{"compound": "SnPtS3Se", "space_group": "Cm", "system": "under uniaxial strain of +1% in the [001] direction", "method": "DD-PBE0", "theoretical energy band gap [eV]": 1.1}
{"compound": "GeSSe", "space_group": "I212121", "method": "DFT-r2SCAN", "electron effective mass m* [m₀]": 0.71}
{"compound": "Hf3ZrCN3", "space_group": "Pm-3m", "system": "(110)-plane biaxial strain: -0.8%", "method": "r2SCAN+SOC", "electronic DOS in a window of about ±0.2 eV centered on the Fermi energy [states/eV per atom]": 0.267}
{"compound": "Ru-Ni-Ag-Al compound RuNiAgAl2", "space_group": "I4mm", "system": "(001)-plane biaxial strain: +0.75%", "method": "DFT-PBEsol", "basal-plane resistivity due to electron-phonon scattering at 300 K [micro-ohm cm]": 9.818, "phonon-limited resistivity along the c axis at 300 K [micro-ohm cm]": 12.51, "electron-phonon interaction constant lambda": 0.212, "electron mean free path at 300 K [nm]": 11.92}
{"compound": "hafnium mercury sulfide HfHgS2", "space_group": "R-3m", "method": "SCAN", "V/N [Å3/atom]": 27}
{"compound": "MgPbSSe", "space_group": "P4/mmm", "method": "PET-MAD-S 1.6 (machine-learned potential)", "bulk elastic modulus [GPa]": 60}
{"compound": "K2Li2SeTe", "space_group": "P4mm", "method": "r2SCAN+D3(BJ)", "electron effective mass m* [m₀]": 0.30}
{"compound": "Ga3AlPAs3", "space_group": "Pmm2", "system": "-1.5% uniaxial strain along [010]", "method": "DD-r2SCANH", "theoretical energy band gap [eV]": 1.9}
{"compound": "Ca2Rh2Hg", "space_group": "Immm", "method": "HISS", "remark": "without LO-TO splitting", "top zone-centre optical mode [1/cm]": 217}
{"compound": "ilmenite-type MnNiO3", "space_group": "R-3", "system": "-2% biaxial strain in the (0001) plane", "method": "DFT-HSE06", "remark": "without LO-TO splitting", "top zone-centre optical mode [1/cm]": 721}
{"compound": "Nb-W-Al compound Nb4W3Al", "space_group": "Pmmm", "method": "DFT-PBEsol", "V/N [Å3/atom]": 16}
{"compound": "SrMg2PtPb", "space_group": "I4mm", "method": "MACE-MPA-0 (machine-learned potential)", "remark": "doubtful: it relaxed to a cell whose proportions differ from the given one's by over 8%", "frequency of the lowest Γ-point optical mode (negative values denote imaginary frequencies) [1/cm]": 58.44}
{"compound": "Na2Li2TiO4", "space_group": "C2/m", "method": "DFT (LDA)", "V/N [Å3/atom]": 10}
{"compound": "scheelite-type PbMoO4", "system": "external pressure of 9 GPa", "measured": "PbMoO4 (I41/a) at ambient pressure: volume = 14.88 Å³/atom (diffraction)", "method": "DFT-PBEsol", "V/N [Å3/atom]": 13}
{"compound": "Pb3Hf2O7", "space_group": "I4/mmm", "method": "DFT (LDA)", "theoretical direct band gap [eV]": 2.031}
{"compound": "indium gallium zinc oxide InGaZnO4", "space_group": "R3m", "system": "(0001)-plane biaxial strain: -3%", "measured": "unstrained InGaZnO4 (R-3m): band gap = 3.27 eV (powder, optical gap)", "method": "r2SCAN0", "theoretical energy band gap [eV]": 4.0}